Computed values

Calculations on D022 VPt3 (I4/mmm) (+3% biaxial strain in the (100) plane, other dimensions held) with DFT (PBEsol) yield a total magnetic moment per atom of 0.16 μ_B/atom. In experiments on unstrained VPt3 (I4/mmm), the saturation moment per atom is 0.025 μB (4.2 K, high-field magnetization to 150 kOe).

With DFT (r2SCAN), we obtain for PtRuMo₄Nb₂ (Pmmm) a crystallographic density D_x of 11.29 g cm⁻³, a mean distance to the closest neighbouring atom of 2.556 Å, a lattice constant a of 5.022 Å, a b-axis length of 5.023 Å, a c of 5.051 Å and a ⟨d_NN⟩ (Ru site, 12-fold coordination) of 2.803 Å.

With DFT (r2SCAN), we obtain for BaLi₂Se₂ (P3̄m1) a m_h* (harmonic average over directions) of 0.602 m0.

Calculations on NbMo2Al9 (Fmmm) with vdW-DF2 yield an enthalpy of formation of -0.33 eV/atom.

With SevenNet-l3i5 (machine-learned potential), we obtain for Rb₄TeSeS₄ (Cm) (remark: without LO-TO splitting) a highest phonon wavenumber at q = 0 (without LO–TO splitting) of 333 cm^-1.

With DD-PBE0, we obtain for 2H-molybdenum(IV) telluride (P6₃/mmc) (+2% biaxial (0001) strain at constant perpendicular cell length) a computed electronic band gap of 0.87 eV. As measured, unstrained MoTe2 (2H, P63/mmc) has a band gap of 0.88 eV (300 K, infrared measurement at ambient conditions).

With DFT (PBEsol), we obtain for Pd₄W (I4/m) a K_0 of 245 GPa.

Calculations on Pd₃O₄ (Cmmm) with SevenNet-0 (machine-learned potential) (remark: doubtful: it relaxed to a cell whose proportions differ from the given one's by over 8%) yield an atomic volume of 12.1 Å3/atom.

With DFT-LDA, we obtain for In2Sb2S3Se3 (R3m) an atomic volume of 23.5 Å3/atom.

Calculations on Al₃CoAg₂ (P4/mmm) (lattice fixed to that of Ir₂CoAl₃) with HISS yield a softest optical mode frequency at q = 0 (negative if unstable) of 102.3 cm^-1.

Calculations on stannite HgCu₂GeTe₄ (lattice fixed to that of Cu₂HgSiTe₄) with hybrid DFT (HSE06) yield a computed lowest direct bandgap of 0.448 eV.

Calculations on SnAg₂CdS₄ (I4̄) with DFT (PBEsol) yield a softest optical mode frequency at q = 0 (negative if unstable) of 30.97 cm^-1.

Calculations on V₂Nb (Fd3̄m) with SevenNet-l3i5 (machine-learned potential) (remark: without LO-TO splitting) yield a highest phonon wavenumber at q = 0 (without LO–TO splitting) of 313 cm^-1.

Calculations on Cd₂SrN₂ (P3̄m1) with hybrid DFT (HSE06) yield a computed lowest direct bandgap of 0.484 eV.

With hybrid DFT (HSE06), we obtain for SnSi₂O₆ (Ima2) a computed electronic band gap of 5.32 eV.

Calculations on SbN₉ (R3̄) (P = 6 GPa) with r²SCAN+D3(BJ) yield a ΔV/V_0 of -15.88 %.